First-principles data

formula, symmetry, system, measured, method, volume [Å³/atom]
body-centered cubic Nb, -, -, volume = 18.56 Å³/atom (diffraction), optB88-vdW, 18.2
orthorhombic cadmium tin sulfide CdSn5S6, #35, -, -, rev-vdW-DF2, 24.9
cubic calcium tantalum oxide Ca3TaO4, #221, -, -, r²SCAN, 12.5
InGa3N4, Cm, -1.5% biaxial strain in the (100) plane, -, LDA, 11.8